Simulation summary

| formula | space group | case | method | remark | result | measured |
|---|---|---|---|---|---|---|
| LiFeTi₂O₆ | R3 | point defect Na(Li), site fraction 1/4 | RS-DDH | not the ground state | theoretical max. energy gap near EF 3.292 eV; theoretical HOMO-LUMO gap 3.292 eV; total magnetic moment per cell 20 μB; largest local spin magnetic moment μ_spin 4.103 μB | - |
| GeAs₂Te₄ | R3̄m | point defect Cl(As), site fraction 1/8 | HSE | - | theoretical max. energy gap near EF 0.241 eV; theoretical HOMO-LUMO gap 0.000 eV | - |
| Pb7S2Se3Te2 | P-1 | neutral Te-on-Se antisite (site 2 of 2), 28-atom cell | HSE | - | theoretical max. energy gap near EF 0.850 eV; theoretical HOMO-LUMO gap 0.850 eV | - |
| Cs₂SrCdAs₂ | P4̄m2 | point defect Ge(As), site fraction 1/16 | HSE | - | theoretical max. energy gap near EF 1.008 eV; theoretical HOMO-LUMO gap 1.008 eV; total magnetic moment per cell 1 μB; largest local spin magnetic moment μ_spin 0.495 μB | - |
| stannite Ag2CdGeSe4 | I-42m | Zn substituting for Ag, 1 in 8 | HSE | - | theoretical max. energy gap near EF 0.685 eV; theoretical HOMO-LUMO gap 0.000 eV | - |
| BaLaNO | Pmc2₁ | - | HSE | - | theoretical max. energy gap near EF 2.035 eV; theoretical HOMO-LUMO gap 2.035 eV | - |
| AgSe₂NbO₇ | Cmcm | point defect Al(Se), site fraction 1/8 | r²SCAN+D3(BJ) | - | theoretical max. energy gap near EF 1.427 eV; theoretical HOMO-LUMO gap 0.328 eV | undoped AgSe2NbO7 (Cmcm): band gap 3.12 eV (powder, 295 K, diffuse reflectance) |
| CoAg₃C₆N₆ | P3̄1m | - | sX-LDA | - | theoretical max. energy gap near EF 5.396 eV; theoretical HOMO-LUMO gap 5.396 eV | - |
| NaAuPbTe2 | P-1 | Bi substituting for Pb, 1 in 6 | HSE | - | theoretical max. energy gap near EF 1.202 eV; theoretical HOMO-LUMO gap 0.000 eV | - |
| PbCd₅S₂Se₄ | Cm | point defect V(Cd)× (site 5 of 5), periodic cell with 36 atoms | DFT-LDA | - | theoretical max. energy gap near EF 0.473 eV; theoretical HOMO-LUMO gap 0.197 eV | - |
| Si5Ge4Sn | Cm | - | HSE | - | theoretical max. energy gap near EF 0.784 eV; theoretical HOMO-LUMO gap 0.784 eV | - |
| CdFeC2O6 | R-3 | - | HSE | doubtful | theoretical max. energy gap near EF 3.303 eV | - |
| BeHg3Te4 | I-42m | - | TASK | - | theoretical max. energy gap near EF 0.699 eV; theoretical HOMO-LUMO gap 0.699 eV | - |
| sillimanite (Al₂SiO₅) | - | point defect Ag(Al) (4-fold site), site fraction 1/16 | HSE | - | theoretical max. energy gap near EF 4.913 eV; theoretical HOMO-LUMO gap 1.890 eV | undoped Al2SiO5 (Pnma): band gap 9.1 eV (single crystal, XPS valence edge plus core-level electron energy loss onset) |
| Cd3Zn2S4Te | Imm2 | neutral Zn vacancy (next to 2 S and 2 Te), 30-atom cell | HSE | - | theoretical max. energy gap near EF 1.222 eV; theoretical HOMO-LUMO gap 1.222 eV | - |
| Ta₂WMoO₁₁ | R3m | point defect Zr(Ta) (site 2 of 2), site fraction 1/4 | DSH | - | theoretical max. energy gap near EF 2.310 eV; total magnetic moment per cell 1 μB; largest local spin magnetic moment μ_spin 0.376 μB | - |